2H-AuAlO2 by r2SCAN+rVV10 => cell volume per atom 11.0 A^3/atom
Ge2Nb5S10 (Cmcm) by r2SCAN+rVV10 => crystallographic density Dx 4.72 g/cc, energy above the lowest-energy combination of other phases 9 meV/atom, cohesive energy 5.39 eV atom⁻¹, electronic density of states at the Fermi level N(EF) 0.20 per eV per atom
tetragonal CsAuI3 perovskite(101) (I4/mmm) by r2SCAN+rVV10 => surface energy per unit area 0.24 J/m²
Li6Cd2ZnSi3Se12(116) (I-4) by HSE06, as a correction to r2SCAN+rVV10 (remark: about 0.4 eV less on a face of like energy) => HSE06 ionisation potential (IP) 7.12 eV, electron affinity χ calculated with HSE06 3.52 eV
ThSiTe (I4/mmm), (001) surface by r2SCAN+rVV10 => work function φ 5.10 eV
CsSbSe2 (P2_1/c), Sn_Sb center by the study of a defect (r2SCAN, against HSE06's band edges) => dopant formation energy at mid-gap 0.67 eV
platinum silicide Pt3Si (Pm-3m) by DFT-r2SCAN => crystallographic density Dx 15.79 g/cc, energy above the lowest-energy combination of other phases 126 meV/atom, cohesive energy 5.89 eV atom⁻¹, electronic density of states at the Fermi level N(EF) 0.37 per eV per atom [experiment: Pt3Si (phase not stated): density 17.549 g/cm³ (X-ray)]
cerium platinum zirconium oxide Ce8Pt2ZrO20 (Cmmm) by DFT-r2SCAN => cell volume per atom 13.2 A^3/atom
Al5Si18C20PN4 (P1), (100) surface by DFT-r2SCAN (remark: may be polar) => surface energy per unit area 3.47 J/m²
intermetallic ZrVZn4 (F-43m) by DFT-r2SCAN => elastic shear modulus 70 GPa, E 175 GPa
La2MgO2Se2 (P4_2/nmc) by DFT-HSE06 => theoretical min. direct gap 3.54 eV
scandium niobium carbide ScNb3C3 (I4_132) by DFT-r2SCAN => formation energy per atom -0.70 eV atom⁻¹
Ta12InGa3SnC8 (P3m1) by DFT-r2SCAN => B0 209 GPa
NaLi6V8B18F2 (P3m1) by DFT-r2SCAN => formation energy per atom -0.90 eV atom⁻¹
niobium nitride Nb4N5 (I4/m), (001) surface plane by DFT-r2SCAN (remark: on (001), next to N and Nb) => kinetic barrier to dissociation of surface-bound H2 with the r2SCAN meta-GGA 0.61 eV, DFT-r2SCAN reaction barrier for H2 dissociation starting from the free molecule and clean surface 0.43 eV, dissociative chemisorption energy of H2 with fragments on neighbouring sites at the r²SCAN level -0.21 eV, ETS for H2 dissociation in r2SCAN 0.43 eV
lambda-SmBO3 by DFT-r2SCAN => cell volume per atom 11.3 A^3/atom [experiment: SmBO3 (P1): volume 11.80 Å³/atom (diffraction)]
zirconium tantalum carbide ZrTa5C5 (C2/m) by DFT-r2SCAN => B0 286 GPa
lutetium yttrium molybdenum antimonide Lu3Y3MoSb2 (P-62m) by DFT-r2SCAN => cell volume per atom 26.9 A^3/atom
hafnium cobalt phosphide HfCoP (Pnma), (112) surface plane, without spin polarization by DFT-r2SCAN => work function φ 4.06 eV
calcium tin nitride CaSnN2 (Pna2_1) by DFT-HSE06 => theoretical min. direct gap 2.49 eV, theoretical band gap with SOC 2.49 eV [experiment: CaSnN2 (R-3m): band gap 2.3 eV (UV-vis diffuse reflectance)]
Hf7Ge15O40(BO4)(AsO4) (P1), without spin polarization by DFT-r2SCAN => crystallographic density Dx 5.38 g/cc, cohesive energy 5.73 eV atom⁻¹
bismuth fluoride BiF3 (P6_3/mmc) by r2SCAN+D4 => formation energy per atom -2.38 eV atom⁻¹ [experiment: BiF3 (phase not stated): formation enthalpy -900 kJ/mol, or -2.33 eV/atom (298 K)]
cesium scandium sulfide CsSc2S3 (P-3m1) by DFT-r2SCAN => surface energy for the energetically favored orientation and termination 0.35 J/m², work function ϕ of the energetically favoured termination of the easiest-to-form crystal face 1.98 eV
palladium platinum boride PdPtB (P2_12_12_1) by DFT-r2SCAN => crystallographic density Dx 13.39 g/cc, energy above the lowest-energy combination of other phases -16 meV/atom, cohesive energy 5.64 eV atom⁻¹, electronic density of states at the Fermi level N(EF) 0.24 per eV per atom